Simulation summary

Measurements on Ti3N4 (phase not stated) find an optical gap of 0.93 eV. titanium(IV) nitride (Ti3N4) (Pnma) was studied in DFT-PBEsol (remark: doubtful: the gap is so narrow that the bands may be crossed or inverted), where its theoretical band gap Eg equals 0.1 eV.
MgCd2S3 (Immm) (under +3% shear between [010] and [001]) was studied in DD-r2SCANH, where its theoretical band gap Eg equals 1.9 eV.
Experimentally, LiNaZnS2 (alloy, P-3m1) has a band gap of 3.41 eV (UV-Vis transmission). Within DFT-HSE06, LiNaZnS2 (C2/c) is found to have a theoretical band gap Eg of 3.9 eV.
YGaH6 (R-3m) ((0001) biaxial strain, ε = +1%) was studied in rVV10, where its theoretical band gap Eg equals 0.0 eV.